Calculated properties

We ran PBEsol+SOC on anti-ThCr2Si2-type BiEr2O2 and found that its density of states within about 0.2 eV of the Fermi level is 1.906 states/eV per atom, its largest spin moment on one atom is 2.563 μB and its largest orbital moment on one atom, in size is 3.838 μB. When ordered MgS0.25Te0.75 [Amm2] is calculated with PET-OMat-S (machine-learned potential), the formation energy is -0.97 eV/atom. We ran r2SCAN on ordered Hf0.5Zr1.5Au [P4mm] and found that its volume is 20.9 Å³/atom. When Sr2BaO3 [P-3m1] is calculated with r²SCAN50, the calculated band gap is 7.24 eV. When SnIr7 [Fm-3m] is calculated with SCAN, the formation energy is 0.07 eV/atom. When Cu3TaTi2 [P2/m] is calculated with MACE-MPA-0 (machine-learned potential), the lowest optical phonon at the zone centre (negative if imaginary) is 72.79 cm⁻¹. We ran HSE06 on Sn2CdMgP2As2 [P1] and found that its calculated band gap is 1.22 eV. We ran PET-OMAD-S+D3(BJ) (machine-learned potential) on gamma-H4NBr [P4/nmm] (+0.75% uniaxial strain along [100]) and found that its volume is 10.3 Å³/atom. When unstrained H4NBr (P4/nmm) is measured, the volume is 11.70 Å³/atom (diffraction). We ran rVV10 on GaInS3 [Cmc2_1] (uniaxial strain ∥ [100]: -3%) and found that its calculated smallest direct gap is 1.515 eV. In experiments on unstrained GaInS3 (P61), the band gap is 2.73 eV (imaging spectroscopic ellipsometry). We ran AK13 on Sr2TeI2 [R-3m] and found that its calculated band gap is 4.32 eV. We ran TM on In2Ba [P6_3/mmc] and found that its volume is 31.4 Å³/atom. We ran HSE06 on GeSiN2O [Cc] (on the lattice of TiSiN2O) and found that its calculated smallest direct gap is 4.581 eV. When PbSi3CGe3 [Pmm2] (+3.6% isotropic strain within the (100) plane) is calculated with HSE06, the volume is 21.5 Å³/atom. When AlN [R3m] is calculated with LDA, the calculated smallest direct gap is 4.475 eV. Measurements on AlN (F-43m) find a smallest direct gap of 5.93 eV (film, spectroscopic ellipsometry). When Ti3WSi2Ge2 [Pmmm] is calculated with MACE-MPA-0 (machine-learned potential), the lowest optical phonon at the zone centre (negative if imaginary) is -72.73 cm⁻¹. When ZnCd3Mg2S6 [P-4m2] is calculated with PBEsol, the formation energy is -0.93 eV/atom. We ran r²SCAN+D3(BJ) on WBi6O12 [R-3] and found that its mean electronic relative permittivity is 6.150, its long-wavelength refractive index (mean over directions) is 2.480 and its birefringence (extraordinary less ordinary index) is -0.014. When CuYS2 [P2/m] is calculated with PET-OMAD-S (machine-learned potential) (remark: without LO-TO splitting), the highest zone-center phonon frequency is 331 cm-1. When TiP-type HfP [P6_3/mmc] is calculated with r2SCAN, the resistivity from phonons at 300 K (in the basal plane) is 23.70 μΩ cm, the resistivity from phonons at 300 K (along c) is 42.04 μΩ cm, the electron-phonon coupling constant λ is 0.250 and the electrons' mean free path at 300 K is 9.683 nm. When ordered MgS0.5Te0.5 [P3m1] (uniaxially strained by -3% along [0001], zero transverse strain) is calculated with HSE06, the mean distance to the nearest neighbour is 2.532 Å, the shortest distance from Mg to its first shell of neighbours is 2.400 Å and the longest distance from Mg to its first shell of neighbours is 2.769 Å. When Mg2Sn2GeO8 [C2] is calculated with r2SCAN, the volume is 11.7 Å³/atom. When anatase TiO2 [I4_1/amd] is calculated with r2SCAN, the lattice constant a is 3.778 Å, the lattice constant c is 9.584 Å, the density is 3.878 g/cm³, the mean distance to the nearest neighbour is 1.933 Å, the shortest distance from Ti to its first shell of neighbours is 1.933 Å and the longest distance from Ti to its first shell of neighbours is 1.986 Å. Experimentally, TiO2 (I41/amd) has a = 3.786 Å (anatase, 298 K) and a density of 3.8 g/cm³ (anatase, powder, 298 K). When 8H-SiC (uniaxial strain ∥ [0001]: -1.5%) is calculated with PBEsol, the volume is 10.2 Å³/atom. In the lab, unstrained SiC (8-layer polytype, P63mc) shows a volume of 10.34 Å³/atom (diffraction). When In2AlY3O9 [Cc] is calculated with PBEsol, the mean electronic relative permittivity is 4.260 and the long-wavelength refractive index (mean over directions) is 2.064. When Hg2Be2SeS3 [Pm] is calculated with r2SCAN, the density is 6.111 g/cm³, the mean distance to the nearest neighbour is 2.243 Å, the lattice constant a is 6.326 Å, the lattice constant b is 3.759 Å, the lattice constant c is 6.791 Å and the β of the conventional cell is 90.41 °. We ran PET-OMat-S (machine-learned potential) on AlNi2Co [R-3m] and found that its formation energy is -0.13 eV/atom. When InGaAlN3 [Cm] is calculated with PBEsol (remark: doubtful), the static dielectric constant is 10.9. When β-GaSe [P63/mmc] (-1% biaxial strain in the (10-10) plane) is calculated with r²SCAN+D3(BJ), the energy relative to the unstrained cell is 1.143 meV/atom and the mean in-plane stress, positive in tension is -0.758 GPa. We ran PBEsol on CdPbAgNaCl6 [R3] and found that its mean electronic relative permittivity is 3.944, its long-wavelength refractive index (mean over directions) is 1.986 and its birefringence (extraordinary less ordinary index) is -0.006. We ran r2SCAN on KNaLiVTe4 [I-4] (remark: without LO-TO splitting) and found that its highest zone-center phonon frequency is 308 cm-1. When ZnSr3O4 [Cmmm] is calculated with PBEsol (remark: doubtful), the hole mass (harmonic mean over directions) is 0.829 m_e. When GaNbF6 [P312] (+1.6% biaxial (0001) strain at constant perpendicular cell length) is calculated with PBEsol, the mean electronic relative permittivity is 2.448, the long-wavelength refractive index (mean over directions) is 1.565 and the birefringence (extraordinary less ordinary index) is 0.051.